DFT results

[DFT-PBEsol] AlB2-type MgB2 (P6/mmm): lowest optical phonon at the zone centre (negative if imaginary) = 338.9 cm⁻¹
[SCAN+rVV10] PbBi2CdO6 (#146): formation energy = -1.16 eV per atom
[DFT (LDA)] ScGe (Cmcm): lowest optical phonon at the zone centre (negative if imaginary) = 116.1 cm⁻¹
[DFT-HSE06] nickel monoboride (#63), strained +3% in shear between [010] and [100]: lowest optical phonon at the zone centre (negative if imaginary) = 201.3 cm⁻¹
[PET-OMAD-S (machine-learned potential)] ZrNb2Mg2 (#139) (remark: without LO-TO splitting): highest zone-center phonon frequency = 239 cm⁻¹
[rVV10] SnMgO2 (#107), +0.5% equibiaxial strain in (100): calculated band gap = 1.73 eV
[DFT-HSE06] VTa2CN2 (#40): density of states within about 0.4 eV of the Fermi level = 0.197 states/eV per atom
[MACE-MPA-0 (machine-learned potential)] Ti3Fe2Ga (P4/mmm): volume = 13.8 Å³ per atom
[DFT-r2SCAN] Ga2Cd2CaN4 (#8), at the lattice parameters of CaMg2Ga2N4 (remark: doubtful): static dielectric constant = 16.5
[DFT-r2SCAN] LaBaS2F (#129), -0.5% equibiaxial strain in (100): calculated smallest direct gap = 0.829 eV
[DFT-PBEsol] Na2RbCsSeTe (#99): highest zone-centre vibration of the computed cell = 199.6 cm⁻¹, energy of mixing from Rb2Na2SeTe and Cs2Na2SeTe in the P4mm structure = 0.218 meV/atom
[DFT-r2SCAN] MoTa2W3 (Amm2): electron-phonon coupling constant λ = 0.195, electrons' mean free path at 300 K = 22.23 nm
[DFT-PBEsol] VKOBr3Cl (#1), (001) plane strained biaxially by +1.5%, remaining dimensions unchanged (remark: doubtful): static dielectric constant = 8.6
[DFT-r2SCAN] GaTa3 (#59): volume = 17.2 Å³ per atom
[DFT-PBEsol] YInSe3 (P21/m) (remark: without LO-TO splitting): highest zone-center phonon frequency = 247 cm⁻¹
[DFT-r2SCAN] In2RuMg6 (#189): volume = 20.9 Å³ per atom
[DFT-PBEsol] CsKAg2ZrS4 (P2), -1.2% biaxial strain in the (010) plane: calculated band gap = 1.98 eV
[r2SCAN50] In4As3Sb (#160): calculated band gap = 1.74 eV
[MACE-MPA-0 (machine-learned potential)] PdBaO3 (#194): lowest optical phonon at the zone centre (negative if imaginary) = -76.28 cm⁻¹
[DFT-HSE06] YMoN3 (Ama2), +0.75% biaxial strain in the (010) plane: calculated band gap = 1.99 eV
[rSCAN] Al2BP3 (#156), uniaxial strain ε = +2% along [0001]: energy relative to the unstrained cell = 4.782 meV/atom, uniaxial stress, positive in tension = 4.406 GPa
[PET-MAD-S 1.6 (machine-learned potential)] A15 AuV3 (#223), +0.8% equibiaxial strain in (110): volume = 14.3 Å³ per atom [experimental value: unstrained AuV3 (Pm-3m): volume = 15.57 Å³/atom (diffraction)]
[PET-OMat-S (machine-learned potential)] Mg2CuAu4 (I4/mmm): volume = 18.2 Å³ per atom
[DFT-r2SCAN] Ba2NF (#166), +1.6% equibiaxial strain in (0001) (remark: doubtful): mean electronic relative permittivity = 4.840, long-wavelength refractive index (mean over directions) = 2.200
[DFT-PBEsol] PNS (P32): static dielectric constant = 11.2
[DFT-r2SCAN] Al2CuAgTe4 (#121) (remark: without LO-TO splitting): highest zone-center phonon frequency = 340 cm⁻¹
[DFT-HSE06] Na2GeMoN4 (#82), ε = +1.6% along [001], all other strain components zero: calculated band gap = 2.81 eV
[MS0] NiPtLa2B2N2 (#115): volume = 13.5 Å³ per atom
[r2SCAN+rVV10] WSnS2Te2 (#187): density = 7.172 g/cm³, mean distance to the nearest neighbour = 2.670 Å, lattice constant a = 3.562 Å, lattice constant c = 13.10 Å, mean distance from the Sn site to its 6 nearest neighbours = 2.611 Å
[r2SCAN+D3(BJ)] SnLiRbCl6 (#149), at 2 GPa: static dielectric constant = 5.5
[r2SCAN+rVV10] CuScHf (#123) (remark: doubtful: the average over energy may be far from the value at the Fermi level itself, and can even change the other way): density of states within about 0.2 eV of the Fermi level = 1.379 states/eV per atom
[DFT-PBEsol] Sn2CaO5 (#63): calculated smallest direct gap = 1.740 eV